orthorhombic Mg4BeSe3Te2 in Imm2; HSE06; theoretical band gap: 2.80 eV
tetragonal Zr2As in I4/mmm, using the Ti2As cell parameters; r2SCAN; theoretical band gap: 0.00 eV
tetragonal Ga2MnCr3 in P4mm; HSE06; theoretical band gap: 0.00 eV
Al3Si in Pm-3m; HSE12; theoretical band gap: 0.00 eV
tetragonal Ru2GaV in P4/mmm; HSE12s; theoretical band gap: 0.00 eV
trigonal Zn2NaCsP2 in P-3m1; LDA; theoretical band gap: 0.54 eV
tetragonal HgW8 in I4/mmm; BLYP; theoretical band gap: 0.00 eV
orthorhombic Au2Rb2SeTe in Amm2; LDA; theoretical band gap: 1.48 eV
tetragonal silicon disulfide in I-42d, [110] axis strained by +2.25%, remaining dimensions unchanged; TASK; theoretical band gap: 4.40 eV
orthorhombic V3B4 in Immm, using the Ti3B4 cell parameters; HSE06; theoretical band gap: 0.00 eV
cubic Ta4C3O in Pm-3m; HSE06; theoretical band gap: 0.00 eV
CaB2SiO6 in R-3, +1% biaxial strain in the (11-20) plane; LDA; theoretical band gap: 5.70 eV
Rh2ZnAl in Fm-3m, +1% uniaxial strain along [001]; PBEsol; theoretical band gap: 0.00 eV
orthorhombic PdZnTi4 in Cmmm; HISS; theoretical band gap: 0.00 eV
trigonal ZrSSe in P3m1; HSE06+D3(BJ); theoretical band gap: 0.97 eV; vs lab value: ZrSSe (alloy, P-3m1): band gap 1.32 eV (optical absorption)
monoclinic PbMgP2O8 in C2/m; B3PW91; theoretical band gap: 3.03 eV
tetragonal CuNi2Hf in P4/mmm; PBEsol; theoretical band gap: 0.00 eV
trigonal Hg2Cd3MgS6 in P3m1, [11-20] axis strained by +1.6%, remaining dimensions unchanged; r2SCAN; theoretical band gap: 0.75 eV
hexagonal CdNaP in P63/mmc; GAM; theoretical band gap: 0.46 eV
monoclinic Tl2MgCaI6 in Pm; LDA; theoretical band gap: 2.53 eV
trigonal cadmium orthosilicate in P-3m1; DD-r2SCANH; theoretical band gap: 4.35 eV
Ag2In2TeSe3 in C2; r2SCAN; theoretical band gap: 0.42 eV
orthorhombic ZnCu2SiS2Se2 in Fmm2; DD-r2SCANH; theoretical band gap: 2.12 eV
tetragonal rubidium tetrachloropalladate in P4/mmm; HSE06; theoretical band gap: 3.32 eV
orthorhombic NiCu3La6 in Amm2, +1% uniaxial deformation along [010]; HSE12s+SOC; theoretical band gap: 0.00 eV
tetragonal PdAu2Cr in P4/mmm; HSE06; theoretical band gap: 0.00 eV
elpasolite Cs2NaYF6 in Fm-3m; GW (G₀W₀@r2SCAN); theoretical band gap: 10.58 eV
rhombohedral AlGaAu3Sb5 in R3m; HSE06; theoretical band gap: 0.00 eV
Ba2AgAuSb2 in Pc, +1% uniaxial strain along [100]; HSE06; theoretical band gap: 0.34 eV
AlPOTe3 in P1; PBEsol; theoretical band gap: 0.38 eV
tetragonal Pt2TaScCa in I-4m2; rSCAN; theoretical band gap: 0.00 eV
Sn2Si2Ge in Cm; HSE06; theoretical band gap: 0.57 eV